First-principles data

DFT-HSE06 run on cubic Ca₃In₂Ge₃O₁₂ (Ia3̄d, no. 230) finished: calculated band-gap energy = 4.60 eV
DFT-HSE06 run on hexagonal Al₄SiC₄ (P6₃mc, no. 186) finished: calculated band-gap energy = 1.05 eV; vs experimental value: band gap 2.5 eV (hexagonal wurtzite-type Al4SiC4, phase modulated spectroscopic ellipsometry)
G0W0 with spin-orbit coupling run on Ba2SrTeO6 (R-3) finished: calculated band-gap energy = 6.05 eV
DFT-HSE06 run on orthorhombic CaCdSiSe₄ (Ama2, no. 40) finished: calculated band-gap energy = 2.80 eV
DFT-HSE06 run on monoclinic KTbGeS₄ (P2₁, no. 4) (remark: 4f levels left out) finished: calculated band-gap energy = 3.49 eV
DFT-HSE06 run on tetragonal Be₈Sn₇GeAs₁₆ (I4̄, no. 82) finished: calculated band-gap energy = 1.24 eV
GW (G0W0 from r2SCAN) run on Na3Ca3AlP4 (P63mc) finished: calculated band-gap energy = 2.31 eV
DFT-r2SCAN run on trigonal Ba₂Au₇Ga₁₂ (P3̄, no. 147) finished: calculated band-gap energy = 0.00 eV
DFT-HSE06 run on tetragonal ordered PtSe₀.₂₅S₀.₇₅ (P4̄m2, no. 115) finished: calculated band-gap energy = 1.58 eV
r2SCAN+rVV10 run on rhombohedral ScTiNi₂Sn₂ (R3m, no. 160) finished: calculated band-gap energy = 0.00 eV
DFT-HSE06 run on trigonal zirconium phosphite (P3̄m1, no. 164) finished: calculated band-gap energy = 6.07 eV
DFT-HSE06 run on trigonal NaGeSbTe₃ (P3m1, no. 156) finished: calculated band-gap energy = 1.15 eV
DFT-HSE06 run on orthorhombic Ru₂Si (Pnma, no. 62) finished: calculated band-gap energy = 0.00 eV
DFT-HSE06 run on monoclinic MgNb₃O₈ (Cm, no. 8) finished: calculated band-gap energy = 0.68 eV
DFT-HSE06 run on triclinic Hf₁₄ZrReO₃₂ (P1, no. 1) finished: calculated band-gap energy = 1.98 eV
DFT-HSE06 run on tetragonal ZnBe₃Te₄ (I4̄2m, no. 121) finished: calculated band-gap energy = 2.73 eV
DFT-HSE06 run on trigonal MgZrCl₆ (P3̄1c, no. 163) finished: calculated band-gap energy = 4.86 eV
DFT-HSE06 run on rhombohedral Li₄Hf₃S₈ (R3̄m, no. 166) finished: calculated band-gap energy = 1.52 eV
DD-RSH-CAM with spin-orbit coupling run on Cd2SnSiP4 (I-4) finished: calculated band-gap energy = 1.96 eV
DFT-r2SCAN run on scheelite-type BaWO4 (I41/a) finished: calculated band-gap energy = 5.24 eV
r2SCAN+U run on triclinic Y₇HgMn₈Te₈O₄₈ (P1, no. 1) finished: calculated band-gap energy = 1.08 eV
DFT-HSE06 run on rhombohedral Cs₆OCl₄ (R3̄c, no. 167) finished: calculated band-gap energy = 3.36 eV
DFT-r2SCAN run on Hg2Mo2O7 (P2/c) finished: calculated band-gap energy = 2.52 eV
DFT-HSE06 run on triclinic Nb₂MoO₈ (P1, no. 1) finished: calculated band-gap energy = 3.30 eV
DFT-r2SCAN run on triclinic Ba₂₄Hf₅VO₃₆ (P1̄, no. 2) finished: calculated band-gap energy = 1.00 eV
DFT-r2SCAN run on cubic Lu₆Cu₂₃ (Fm3̄m, no. 225) finished: calculated band-gap energy = 0.00 eV
DFT-HSE06 run on monoclinic Mo₂TcSe₃ (P2₁/m, no. 11) finished: calculated band-gap energy = 0.00 eV
DFT-HSE06 run on orthorhombic La₃SiO₂N₃ (Fmm2, no. 42) finished: calculated band-gap energy = 2.45 eV
r2SCAN0 run on rhombohedral Ga₇AlRh₈F₄₈ (R3̄, no. 148) finished: calculated band-gap energy = 5.42 eV
DFT-HSE06 run on tetragonal ordered Na₂Se₀.₅S₀.₅ (P4/mmm, no. 123) finished: calculated band-gap energy = 3.24 eV
GW (G0W0 from r2SCAN) run on orthorhombic K₂SrCdSb₂ (Pmc2₁, no. 26), start: r²SCAN finished: calculated band-gap energy = 1.06 eV
r2SCAN+rVV10 run on trigonal ordered HgTe₀.₂S₀.₈ (P3m1, no. 156) finished: calculated band-gap energy = 0.00 eV